Calculations on the nickel tantalum chloride NiTa2Cl12 [P-1, no. 2] with TASK yield a largest single-site spin moment (m_max) of 1.624 μB.

Calculations on FeB-type MnB [Pnma, no. 62] (AFM ↑↓↑↓) with DFT-PBEsol yield a largest single-site spin moment (m_max) of 1.071 μB, an energy relative to the solution from a ferromagnetic initial guess of 147.2 meV per Mn atom and a near-Fermi-level density of states (DOS, window half-width ≈ 0.4 eV) of 1.063 states/eV per atom.

With DFT-r2SCAN, we obtain for the yttrium vanadium oxide YV2O6 [C2/m, no. 12] a largest single-site spin moment (m_max) of 0.543 μB.

With mTASK, we obtain for the manganese sulfide MnS [P42/mnm, no. 136] a largest single-site spin moment (m_max) of 4.381 μB. Measurements on MnS (α, Fm-3m) find an ordered moment of 5 μB (for Mn, 4.2 K).

Calculations on MnZr3O4F6 [Fm-3m, no. 225] with DFT-r2SCAN yield a largest single-site spin moment (m_max) of 4.660 μB.

With PBEsol+SOC, we obtain for the cesium titanium sulfide CsTiS2 [R3m, no. 160] a largest single-site spin moment (m_max) of 0.734 μB and a largest orbital moment magnitude on any atom of 0.009 μB.

With DFT-HSE06, we obtain for BaVO2H [P4/mmm] (on the lattice of SrVO2H) a largest single-site spin moment (m_max) of 1.770 μB.

With LDA+U, we obtain for SrBiFeTiO6 [R3, no. 146] (remark: not the ground state) a largest single-site spin moment (m_max) of 4.085 μB.

Calculations on MnPS3 [C2/m, no. 12] with DFT (LDA) yield a largest single-site spin moment (m_max) of 4.317 μB. In experiments on MnPS3 (C2/m), the ordered moment is 4.43 μB (for Mn, by neutron diffraction).

Calculations on the nickel niobium oxide NiNb2O6 [P42/mnm, no. 136] with N12 yield a largest single-site spin moment (m_max) of 1.493 μB.

Calculations on GdSH [P4/nmm, no. 129] (at p = 6 GPa) with DFT-PBEsol yield a largest single-site spin moment (m_max) of 6.780 μB.

Calculations on the magnesium nickel oxide Mg5Ni3O8 [R-3m, no. 166] (up-up-down spin configuration) with HLE16 yield a largest single-site spin moment (m_max) of 1.493 μB.

With DFT-PBEsol, we obtain for the barium manganese osmium oxide BaMnOsO6 [P312, no. 149] (120° spiral spin structure) a largest single-site spin moment (m_max) of 2.384 μB and an energy relative to the solution from a ferromagnetic initial guess of 38.93 meV per Mn atom.

Calculations on SbNiF6 [R-3] (at 1.5 GPa) with DFT-HSE06 yield a largest single-site spin moment (m_max) of 1.738 μB.

With DFT-r2SCAN, we obtain for a sheet of FeCl2 (remark: doubtful: this method may have relaxed the cell to another structure than the given one) a largest single-site spin moment (m_max) of 3.600 μB.

Calculations on MnMoO4 [P4/nbm] (on the lattice of CaMoO4) with LAK yield a largest single-site spin moment (m_max) of 4.609 μB.

Calculations on the hafnium zirconium vanadium telluride HfZrVTe6 [Cm, no. 8] (AFM stacking of FM (001) layers) with HSE06+D3(BJ) yield a largest single-site spin moment (m_max) of 2.048 μB.

Calculations on the strontium ruthenium iron oxide Sr3Ru2FeO9 [Cmcm, no. 63] with DFT-r2SCAN yield a largest single-site spin moment (m_max) of 3.970 μB.

With DFT-PBEsol, we obtain for the Al-Co compound Al4Co5 [I4/mmm, no. 139] (keeping the Fe4Co5 lattice) a largest single-site spin moment (m_max) of 0.854 μB.

With DFT-PBEsol, we obtain for the Ta-Mn-Ir compound TaMnIr6 [P4/mmm, no. 123] (up-up-down spin configuration) a largest single-site spin moment (m_max) of 2.886 μB, a near-Fermi-level density of states (DOS, window half-width ≈ 0.4 eV) of 0.784 states/eV per atom and a DOS spin polarization near E_F of 10.60 %.

Calculations on Cs2FeBrF6 [I4/mmm] (-2.4% uniaxial strain along [110]) with PBEsol+SOC yield a largest single-site spin moment (m_max) of 4.066 μB and a largest orbital moment magnitude on any atom of 0.014 μB.

Calculations on the manganese gallium selenide Mn2Ga2Se5 [P-3m1, no. 164] with HSEsol (remark: not the ground state) yield a largest single-site spin moment (m_max) of 4.595 μB.

Calculations on the lithium molybdenum fluoride Li2MoF6 [P312, no. 149] with DFT-HSE06 yield a largest single-site spin moment (m_max) of 1.769 μB.

With RS-DDH, we obtain for the silver copper fluoride Ag2CuF4 [Cmce, no. 64] (-0.5% (001) biaxial strain) a largest single-site spin moment (m_max) of 0.783 μB.